Calculated properties

Ge3Si3N8 (R-3m) by PBEsol -> ε(0) 13
CaFI (P63/mmc), (11-20) surface, 11.0 Å film by PBE -> VBM depth below vacuum 5.8 eV
iridium platinum nickel silicide (Ir$_2$PtNiSi$_4$) (Pm, #6) by LDA -> DOS within ~0.4 eV of E$_F$ 0.238 states/eV per atom
strontium lanthanum germanide (SrLaGe$_4$) (P6/mmm, #191) by LDA -> DOS within ~0.2 eV of E$_F$ 0.488 states/eV per atom
chalcopyrite lithium indium telluride by PBE -> V/N 34 Å³/atom
Mo-Re compound MoRe (R$\bar{3}$m, #166), (10$\bar{1}$0)-oriented surface, 6.4 Å thick film by PBE -> DOS within ~0.2 eV of E$_F$ 1.145 states/eV per atom
Fe2GaN3 (Imm2), (010) surface, 18.9 Å film by PBE (remark: doubtful) -> E$_{vac}$ − E$_F$ 5.6 eV
HfS$_2$Se$_2$Zr (P3m1, #156), As incorporated on the S sublattice ($\mathrm{As_{S}}$) (next to 3 Hf), substitution level 1/8 by r²SCAN+rVV10 (remark: doubtful) -> total spin moment m$_s$ of the cell 0.312 μ_B, largest on-site spin moment 0.068 μ_B
WN (P63/mmc), neutral N vacancy, 32-atom cell, W-rich by PBEsol -> energy of formation 0.7 eV
In$_2$SeTe (Cm, #8) by HSE06@PBE -> calculated smallest direct gap 0.695 eV
Bi$_2$Sb$_2$SeTe$_5$(010) surface (Cm, #8), 4.3 Å thick film by PBEsol -> mean nearest-neighbor separation 2.761 Å, geometric slab thickness excluding atomic radii 4.061 Å, minimum distance between any two atoms 2.567 Å
GaAl (Pm) by PW91 (remark: doubtful) -> DOS within ~0.4 eV of E$_F$ 0.328 states/eV per atom
Ge$_4$Si$_3$Sn (Cm, #8), B incorporated on the Si sublattice ($\mathrm{B_{Si}}$) (site 1 of 3), substitution level 1/12 by r²SCAN -> unit-cell parameter a 14.90 Å, b-axis length 3.938 Å, lattice parameter c 6.907 Å, avg. dopant–NN distance (4 neighbors) 2.190 Å, lattice volume change on a per-atom basis -2.675 %
Ge$_2$Si (P$\bar{1}$, #2), neutral vacancy on the Si sublattice ($\mathrm{V_{Si}}$) (next to 4 Ge), simulation box of 24 atoms by PBE+rVV10L -> calculated E$_{gap}$ (HOMO-LUMO) 0.000 eV
cadmium mercury telluride (Cd$_4$HgTe$_5$) (Imm2, #44), (100)-oriented surface, 4.7 Å thick film by PBE -> VBM depth below vacuum 5.3 eV
Ru-Ir compound RuIr (R$\bar{3}$m, #166), (11$\bar{2}$0)-oriented surface, 4.0 Å thick film by LDA (remark: doubtful: it includes the strain energy of another functional's geometry) -> surface energy per unit area 3.8 J/m2
Hf2GeSi3N8 (Pm) by PBEsol -> density 5.906 g/cm3, mean nearest-neighbor separation 1.801 Å, unit-cell parameter a 7.864 Å, b-axis length 3.094 Å, lattice parameter c 7.948 Å, conventional unit cell angle β 114.5 °
InTe (C2/m), (010) surface, 8.8 Å film by PBEsol -> calculated smallest direct gap 0.660 eV; vs observed: bulk InTe (tetragonal TlSe-type, I4/mcm): band gap = 0.4 eV (77 K, scanning tunnelling spectroscopy)
indium gallium nitride (InGaN$_2$) (Pmn2$_1$, #31), S incorporated on the N sublattice ($\mathrm{S_{N}}$) (next to 3 Ga and 1 In), 25% S-doped by PBEsol -> calculated E$_{gap}$ (HOMO-LUMO) 0.000 eV
CNTi$_2$ (R$\bar{3}$m, #166), Mn incorporated on the Ti sublattice ($\mathrm{Mn_{Ti}}$), substitution level 1/14 by PBE -> DOS within ~0.4 eV of E$_F$ 0.353 states/eV per atom, spin polarization near the Fermi level -3.80 %, total spin moment m$_s$ of the cell 1.271 μ_B, largest on-site spin moment 1.708 μ_B
indium gallium selenide (InGaSe$_2$) (R3m, #160), freestanding sheet, 2-layer by PBE+D3(BJ) -> cleavage energy 0.3 J/m2
inverse spinel Mg2SnO4 (Imma), Ga substituting for Sn, 1 in 4 by r²SCAN+rVV10 -> calculated largest energy gap near the Fermi level 3.360 eV, calculated E$_{gap}$ (HOMO-LUMO) 0.000 eV
Ca3Ag2AuPSb2 (Pm) by r²SCAN -> E$_{form}$ -0.8 eV atom⁻¹
GeSTe$_3$ (Cm, #8), freestanding sheet, 2-layer by rev-vdW-DF2 -> cleavage energy 0.4 J/m2